DFT results

According to r2SCAN, tetragonal MgBeS₂ in #122 has a ΔHf of -1.39 eV atom⁻¹. According to r2SCAN, monoclinic Sc₂Ti₂O₇ in #12 has a ΔHf of -3.56 eV atom⁻¹. According to r²SCAN+rVV10, trigonal CaBi₂Br₂ in #164 has a ΔHf of -1.33 eV atom⁻¹. According to r²SCAN+rVV10, hexagonal SrAu₄Zn in #187 has a ΔHf of -0.44 eV atom⁻¹. At the r2SCAN level, orthorhombic LaRhGe in #62 shows a ΔHf of -0.95 eV atom⁻¹. At the r2SCAN level, tetragonal Tl₂Be₅S₆ in #115 shows a ΔHf of -0.84 eV atom⁻¹. According to r2SCAN, tetragonal ZrVGe in #129 has a ΔHf of -0.76 eV atom⁻¹. At the HSE06+D3 level, orthorhombic YBr₃ in #63 shows a ΔHf of -2.11 eV atom⁻¹. Measurements on YBr3 (R-3) find a formation enthalpy of -845.6 kJ/mol (298 K, solution calorimetry in 4 N HX). At the r2SCAN level, monoclinic B₂P₂O₇F₂ in #5 shows a ΔHf of -2.54 eV atom⁻¹. At the r2SCAN level, Pt3InH in Pm-3m shows a ΔHf of -0.30 eV atom⁻¹. According to PBEsol, orthorhombic LiSrP in #62 has a ΔHf of -1.01 eV atom⁻¹. According to r²SCAN+rVV10, SmSBr in P21/c has a ΔHf of -2.32 eV atom⁻¹. According to r2SCAN, hexagonal Cs₂AuCdSb in #194 has a ΔHf of -0.44 eV atom⁻¹. According to r2SCAN, cubic Zr₂CuZn in #225 has a ΔHf of -0.18 eV atom⁻¹. At the r²SCAN+rVV10 level, tetragonal Li₇BaCd in #123 shows a ΔHf of -0.02 eV atom⁻¹. According to r2SCAN, cubic Cs₂LiTlF₆ in #225 has a ΔHf of -2.68 eV atom⁻¹.